First-principles data

formula  symmetry  system  method  volume [Å³ per atom]  experiment
InGaAlBP4  I-4  -  SCAN  19  -
CaCu2SiO4  I-42m  -  DFT-r2SCAN  12  -
Ni2CuIn  P4/mmm  -  DFT-r2SCAN  13  -
Ti2VWN2  P4mm  -  TM  12  -
MgAgAlTe3  Cm  -  HSE03  32  -
Pb2CdS2Te  Cm  -  MACE-MPA-0 (machine-learned potential)  28  -
Cs3Rb2CuSb2  R-3m  -  r²SCAN+D3(BJ)-ATM  41  -
SrAg5  F-43m  at p = 1.5 GPa  r²SCAN+D3(BJ)+SOC  20  SrAg5 (P6/mmm) at ambient pressure: volume 21.47 Å³/atom (diffraction)
MgZn3SSe3  Pmm2  -  DFT-PBEsol  22  -
TaAs  I41md  -  TM  17  -
CoIn2SnBi  P3m1  -  PET-OMat-S (machine-learned potential)  25  -
InGa2AlSb4  P-42m  +2% biaxial strain in the (001) plane  CAM-B3LYP  31  -
Al3InAs4  P-43m  at p = 6 GPa  DFT-PBEsol  22  -
TiTaB2  Amm2  -  OFR2  11  -
RbLiGa2S4  I-4  +1% biaxial strain in the (100) plane  DFT-PBEsol  24  -
ScYIr4  F-43m  -  PET-MAD-S 1.6 (machine-learned potential)  17  -
monoclinic Ga2S3  Cc  -1% uniaxial strain along [010]  PET-OMat-S (machine-learned potential)  23  unstrained Ga2S3 (Cc): volume 21.34 Å³/atom (294 K, diffraction)
Ag2CdSnS4  Pm  -  DFT-PBEsol  24  -
Na2Pd3O4  Immm  uniaxial [001] strain of -1%  DFT-r2SCAN  12  -
ZnSiF6  R-3  -  r²SCAN+D4+SOC  11  -
anti-K2NiF4-type Ca4As2O  -  -  DFT-PBEsol  22  -
Ga4As3N  P-43m  -  MS-B86bl  20  -
Mg2Cd3S5  R-3m  biaxially strained by -2% in the (10-10) plane  DFT-r2SCAN  19  -
CsRbAu2Cl2F4  Cm  -  DFT-r2SCAN  26  -